Simulation summary

formula; symmetry; theory; V/N [Å^3/atom]; experiment
Han purple (BaCuSi₂O₆); #139; hybrid DFT (HSE06); 14.0; BaCuSi2O6 (I41/acd): volume 14.07 Å³/atom (293 K, diffraction)
strontium pyrotantalate; #58; DFT (r2SCAN); 14.4; Sr2Ta2O7 (Cmc21): volume 13.84 Å³/atom (diffraction)
KRuIr₃As₄; #28; DFT (r2SCAN); 24.6; -
Ba4CaLaFe6O16; P4/mmm; r²SCAN+U; 13.1; -